Calculated properties

Compound	Space group	Case	Method	V/N [Å³/atom]	measured
tetragonal ordered PbSe0.5Te0.5	P4/nmm	+2.4% biaxial strain in the (001) plane	DFT (PBEsol)	32.4	-
triclinic LiSe8	P-1	-	DFT-LDA	23.5	-
Zn4Hg3S6Se	R3m	at 1 GPa	Stillinger-Weber (force field)	22.0	-
trigonal ordered Ga0.5Al0.5Te0.125Se0.875	P3m1	+1% uniaxial strain along [11-20]	PET-MAD-S 1.6+D3(BJ) (machine-learned potential)	25.4	-
rhombohedral Ti2V2W3	R-3m	-	vdW-DF3-opt2	15.1	-
orthorhombic TiO2	Pna2_1	+1% uniaxial strain along [010]	PET-OMAD-S (machine-learned potential)	24.1	unstrained TiO2 (P42/mnm): volume = 10.41 Å³/atom (diffraction)
rhombohedral SrBi2HfO6	R3	at 3 GPa	HSE06 hybrid DFT	15.2	-
tetragonal CsCuC2	P4_2/mmc	+0.75% uniaxial strain along [110]	MS-B86bl	30.0	-
BaPtAl6	P4/mmm	-	PET-OMAD-S (machine-learned potential)	20.4	-
tetragonal Re3Si4	I4/mmm	at 8 GPa	PET-MAD-S 1.6 (machine-learned potential)	12.7	-
Au3AgZn4	R-3m	-	HSE03	16.0	-
monoclinic ordered Hg0.25Cd0.75S0.25Se0.75	Cm	-	Stillinger-Weber (force field)	27.1	-
trigonal ordered Mg0.25Cd0.75S0.25Te0.75	P3m1	-	MACE-MPA-0 (machine-learned potential)	33.4	-
rhombohedral GaAsTe2	R-3m	-	MS2	24.8	-
orthorhombic MgZnSnO4	Imma	-	rigid-ion Morse (force field)	11.5	-
hexagonal V2CSb	P6_3/mmc	-	PET-OMat-S (machine-learned potential)	13.6	-
orthorhombic Ba2SrO3	Immm	+1.5% uniaxial strain along [010]	DFT (PBEsol)	19.5	-
hexagonal CoCN2	P6_3/mmc	-3% biaxial strain in the (0001) plane	HSE06 hybrid DFT	8.4	-
trigonal ordered Rb0.5K0.5ZnSb	P-3m1	-	DFT (PBEsol)	31.2	-
Ba5Sb2OTe	P4/mmm	-	N12	37.5	-
monoclinic ordered In0.75Ga0.25As0.75Sb0.25	Pm	-	SOGGA11	29.0	-
A15 V3Au	Pm-3n	-	MACE-MPA-0 (machine-learned potential)	14.6	V3Au (Pm-3m): volume = 15.57 Å³/atom (diffraction)
orthorhombic Bi4O4TeS	Cmmm	-	OFR2	18.8	-
Hf5InPt4	C2/m	-	HSE06 hybrid DFT	21.1	-